DFT results

[r2SCAN meta-GGA] MnZr₁₅O₃₂ (manganese zirconium oxide) [No. 1]: bulk modulus = 218 GPa
[r2SCAN+U+rVV10, with faces that a learned potential relaxed and DFT didn't] Cs₂V₅O₁₃ (cesium vanadium oxide) [No. 107]: formation energy of a 5 nm particle, from slabs that a learned potential relaxed and DFT didn't = -2.323 eV per atom
[r2SCAN meta-GGA] CuCdVO₄ (copper cadmium vanadium oxide) [No. 63]: formation energy = -1.80 eV per atom
[r2SCAN meta-GGA] KNdPdO3 [C2/m]: volume = 15.6 Å³ per atom [observed: volume = 15.45 Å³/atom (294 K, diffraction)]